Computed values

DFT-r2SCAN run on HfZr4N4 (space group C2/m) finished: bulk modulus B = 221 GPa
DFT-r2SCAN run on Sc3Zn11 (space group Immm) finished: bulk modulus B = 92 GPa
r2SCAN+rVV10 run on Hf2TiO6 (space group P42/mnm) finished: bulk modulus B = 234 GPa
DFT-r2SCAN run on Fe3B2 (space group P4/mbm) finished: bulk modulus B = 235 GPa
r2SCAN+U run on MgNiAs2O7 (space group P21/c) finished: bulk modulus B = 113 GPa
r2SCAN+rVV10 run on alpha-bismuth arsenate finished: bulk modulus B = 100 GPa
r2SCAN+rVV10 run on rhombohedral K2Sn2O3 (space group R-3m) finished: bulk modulus B = 36 GPa
DFT-r2SCAN run on PZT 20/80 (Pb5ZrTi4O15) (space group Cmm2) finished: bulk modulus B = 84 GPa
DFT-r2SCAN run on 2H-silver gallium oxide (space group P63/mmc) finished: bulk modulus B = 160 GPa [expt.: AgGaO2 (3-layer polytype, R-3m): bulk modulus 169 GPa (powder, synchrotron XRD to 9.7 GPa)]
DFT-r2SCAN run on LiScTeSe (space group P3m1) finished: bulk modulus B = 41 GPa
DFT-r2SCAN run on Ag2ZnSiTeSe3 (space group Cm) finished: bulk modulus B = 53 GPa
DFT-r2SCAN run on NdCoAl4 (space group Pmma) finished: bulk modulus B = 98 GPa
DFT-r2SCAN run on Hg5TeSe4 (space group I-4) finished: bulk modulus B = 47 GPa
r2SCAN+U+rVV10 run on CsBiMnCl6 (space group P312) finished: bulk modulus B = 17 GPa
DFT-r2SCAN run on Li2Sm2Si3 (space group Cmcm) finished: bulk modulus B = 73 GPa
r2SCAN+rVV10 run on AgCuHgSiS4 (space group I-4) finished: bulk modulus B = 74 GPa
r2SCAN+U run on Mg6VO8 (space group I4/mmm) finished: bulk modulus B = 149 GPa
DFT-r2SCAN run on Ti5ZnGa3 (space group P63/mcm) finished: bulk modulus B = 124 GPa
r2SCAN+U run on Ag2NiMnO4 (space group P2/m) finished: bulk modulus B = 153 GPa
DFT-r2SCAN run on Ca2PtO4 (space group I4/mmm) finished: bulk modulus B = 152 GPa
DFT-r2SCAN run on EuGd2Te4 (space group Pnma) finished: bulk modulus B = 41 GPa
r2SCAN+rVV10 run on ordered Cd0.25Zn0.75S (space group P-43m) finished: bulk modulus B = 76 GPa
DFT-r2SCAN run on monoclinic RbTaO3 (space group C2/m) finished: bulk modulus B = 76 GPa
DFT-r2SCAN run on Li3MgGa2 (space group C2/m) finished: bulk modulus B = 33 GPa